Calculated properties

According to PBEsol, ScBi2FeO6 in R3 (+0.5% biaxial strain in the (0001) plane) has a highest spin magnetic moment among all atomic sites of 3.938 μB, an E(ε) − E(0) of 0.473 meV per atom and a mean in-plane stress σ∥ (positive = tensile) of 1.423 GPa.
According to PBE+U, LiNiInF6 in #163 has a highest spin magnetic moment among all atomic sites of 1.850 μB.
According to PBE+U, Li2MnF5 in #15 has a highest spin magnetic moment among all atomic sites of 3.830 μB.
In the lab, unstrained BaNi2P2O8 (R-3) shows an ordered moment of 2 μB (for Ni, 4.2 K, neutron diffraction). According to vdW-DF-cx, BaNi2P2O8 in #148 (+1.5% biaxial strain parallel to (10-10)) has a highest spin magnetic moment among all atomic sites of 1.548 μB.
According to PBE, Sr2MnFeO6 in P4/mmm (+0.75% biaxial strain in the (001) plane) has a highest spin magnetic moment among all atomic sites of 3.436 μB.
At the LAK level, LiMnNbO4 in #95 shows a highest spin magnetic moment among all atomic sites of 4.503 μB.
According to r2SCAN, Sr2FeGaF9 in #4 has a highest spin magnetic moment among all atomic sites of 3.680 μB.
At the PBEsol level, FeAsO3 in #160 (remark: not the ground state) shows a highest spin magnetic moment among all atomic sites of 3.956 μB.
According to PBE+U, AgCoGe2O6 in C2/c has a highest spin magnetic moment among all atomic sites of 3.070 μB.
According to r2SCAN, MoSiO4 in Cmmm has a highest spin magnetic moment among all atomic sites of 1.144 μB.
According to PBEsol, vanadium disulfide in #205 (+2% biaxial strain parallel to (001)) has a highest spin magnetic moment among all atomic sites of 1.435 μB, an E(ε) − E(0) of 8.893 meV per atom and a mean in-plane stress σ∥ (positive = tensile) of 4.520 GPa.
At the PBE+U level, EuAu3Ge in P4/nmm shows a highest spin magnetic moment among all atomic sites of 6.740 μB.
According to r2SCAN, Cs2Sb2Fe2O7 in #164 has a highest spin magnetic moment among all atomic sites of 3.940 μB.
According to PBE, V3InO6 in #146 has a highest spin magnetic moment among all atomic sites of 1.238 μB.
At the HSEsol level, a two-dimensional crystal of copper(II) fluoride (+2.4% in-plane biaxial strain) shows a highest spin magnetic moment among all atomic sites of 0.805 μB.
According to PBE+U, NaNi4F13 in I-4 has a highest spin magnetic moment among all atomic sites of 2.250 μB.
According to PBEsol, FeIr in #166 (+1.5% biaxial strain parallel to (0001)) has a highest spin magnetic moment among all atomic sites of 2.619 μB, an E(ε) − E(0) of 10.40 meV per atom and a mean in-plane stress σ∥ (positive = tensile) of 8.541 GPa.
As measured, unstrained NiO (NaCl type, rhombohedrally distorted, R-3m) has an ordered moment of 1.8 μB (for Ni). At the AM05+U level, nickel oxide in #166 (+3% biaxial strain parallel to (0001)) shows a highest spin magnetic moment among all atomic sites of 1.675 μB.
According to r2SCAN, Sr2CoB2O6 in #14 has a highest spin magnetic moment among all atomic sites of 2.650 μB.
According to PBE+SOC, CdMnTe2 in #160 (remark: not the ground state) has a highest spin magnetic moment among all atomic sites of 4.343 μB.
At the r2SCAN level, Mn2SnS4 in #65 ((001) plane strained biaxially by +2.4%, remaining dimensions unchanged) shows a highest spin magnetic moment among all atomic sites of 4.341 μB.
At the r2SCAN level, LiNiSiO4 in Imma shows a highest spin magnetic moment among all atomic sites of 0.900 μB.
According to PBEsol, SmCo2Al3 in #191 has a highest spin magnetic moment among all atomic sites of 5.388 μB.
At the PBEsol+U level, RbKMnF4 in I4mm shows a highest spin magnetic moment among all atomic sites of 4.532 μB and a hole effective mass mh* harmonically averaged over directions of 1.091 m_0.